DFT results

When YGaN$_{2}$ (P-4m2) (+1% uniaxial strain along [100], other dimensions held) is calculated with HSE, the calculated electronic band gap is 1.57 eV.
When InAl$_{3}$N$_{2}$As$_{2}$ (Cm) is calculated with r²SCAN, the average DOS within approximately ±0.2 eV of the Fermi level is 0.089 states/eV per atom.
When Si$_{2}$ClF$_{5}$ (I4mm) is calculated with HSE, the frequency of the lowest Γ-point optical mode (negative values denote imaginary frequencies) is -68.69 cm-1.
When Cu$_{2}$SnGeAs$_{4}$ (I-4) is calculated with SevenNet-0 (machine-learned potential), the G$_{Hill}$ is 7.34 GPa, the Hill-averaged Young's modulus is 21.17 GPa, the ω$_{max}$(Γ) of the simulation cell is 217.9 cm-1, the alloy formation enthalpy from the I-42d parent compounds CuGeAs$_{2}$ and CuSnAs$_{2}$ is 4.909 meV per atom and the Poisson's ratio ν$_{H}$ in the Hill approximation is 0.443.
We ran r2SCAN-L on Ti2GeSSe5 (P3m1) and found that its calculated electronic band gap is 0.00 eV.
We ran GGA-PBEsol on Ti6Mn3TlIn2 (Cmmm) (remark: doubtful: it relaxed to a cell whose proportions differ from the given one's by over 8%) and found that its polycrystalline P-wave velocity is 5.104 km/s, its transverse elastic wave velocity in the polycrystal is 2.625 km/s and its Debye temperature derived from elastic moduli is 349.2 K.
We ran optPBE-vdW on IrNiCu$_{4}$ (P4/mmm) and found that its average DOS within approximately ±0.4 eV of the Fermi level is 0.878 states/eV per atom.
When Ga$_{2}$Al$_{3}$PSb$_{4}$ (R3m) is calculated with r2SCAN+D4, the volume is 27.0 Å3/atom.
We ran r²SCAN on Ca$_{2}$ScNbO$_{6}$ (R-3) and found that its frequency of the lowest Γ-point optical mode (negative values denote imaginary frequencies) is -97.74 cm-1.
When LiYS$_{2}$ (I4$_{1}$/amd) is calculated with HSE, the cell length a is 5.413 Å, the c-axis length is 11.17 Å, the D$_{calc}$ is 3.245 g/cm3 and the mean NN distance is 2.708 Å.
We ran HSE on Ba$_{2}$NiGe (R3m) and found that its volume is 37.1 Å3/atom.
When ordered BeTe$_{0.75}$Se$_{0.25}$ (Amm2) is calculated with r²SCAN, the ε(0) is 7.9.
We ran r²SCAN on Os$_{2}$N (P6$_{3}$/mmc) and found that its volume is 11.3 Å3/atom.
When VSnSSe$_{3}$ (Cm) is calculated with optB86b-vdW, the net spin moment is 0.17 Bohr magnetons per atom.
We ran HSE on Cu6ZnGa (P-6m2) (remark: doubtful: it includes the strain energy of another functional's geometry) and found that its E$_{form}$ is -0.10 eV/atom.
When BeZn2Se3 (alloy, F-43m) at ambient pressure is measured, the refractive index is 2.4187 (ellipsometry in the visible). When BeZn$_{2}$Se$_{3}$ (P3m1) (at 1 GPa) is calculated with G0W0+BSE, the BSE refractive index at 589 nm is 2.590.